First-principles data

hexagonal magnesium tantalum nitride MgTa2N3(11-22) surface in No. 193 by r²SCAN -> surface energy σ 2.47 J/m2
trigonal Tl2SnSb3O12 in No. 149 by r²SCAN+rVV10 -> mean atomic volume 13.2 Å3/atom
tetragonal vanadium germanide V5Ge3 in No. 140 by r²SCAN -> theoretical band-gap energy 0.00 eV [experiment: band gap = 0 eV (metallic, no gap)]
Sc3TiB8 in P6/mmm, spin-orbit: if heavy by r²SCAN -> r2SCAN resistivity of a square wire of width 8 nm at 300 K, including any spin-orbit correction 25.4 μΩ·cm
monoclinic magnesium hafnium nitride MgHf2N3(10-1) surface in No. 12 by r²SCAN -> surface energy σ 1.48 J/m2
trigonal scandium aluminum carbide ScAl2C2 in No. 164 by GGA-PBEsol -> shear elastic modulus 130 GPa, E-modulus 309 GPa
NiMn2GaO6 in P1 by r²SCANh -> formation energy from the elements -1.90 eV/atom
BaSbO3 in Fm-3m by r²SCAN -> theoretical band-gap energy 0.97 eV [experiment: smallest direct gap = 2.54 eV (breathing-distorted cubic perovskite, powder, 300 K, diffuse reflectance spectroscopy)]
half-Heusler HfNiSn in F-43m by r²SCAN -> theoretical band-gap energy 0.50 eV [experiment: band gap = 0.22 eV (half-Heusler, approximate, undoped)]
orthorhombic gadolinium silver titanium oxide GdAgTi2O6 in No. 31 by r²SCAN -> formation energy from the elements -2.95 eV/atom
monoclinic strontium lanthanum titanium nitride SrLaTiN3 in No. 15 by Meep, on r²SCAN with the gap of HSE06 -> flat-lens zone efficiency η under 532 nm illumination 77 %
orthorhombic cesium nickel telluride Cs2NiTe2 in No. 58 by HSE06 -> theoretical band-gap energy 1.86 eV
trigonal Ba3SrHgMn2O9 in No. 150 by r²SCAN+U -> total magnetic moment per atom 0.00 Bohr magnetons per atom
cubic inverse perovskite Ca3GeO, temperature: 300, doping: 18 by r²SCAN -> theoretical band gap with SOC (negative for band overlap) 0.18 eV
tetragonal ZnGa2GeAs4 in No. 121 by HSE06 -> theoretical minimum direct band gap 1.27 eV
hexagonal lanthanum zinc silicide LaZnSi in No. 187, spin-orbit: if heavy by r²SCAN -> r2SCAN resistivity of a square wire of width 8 nm at 300 K, including any spin-orbit correction 68.2 μΩ·cm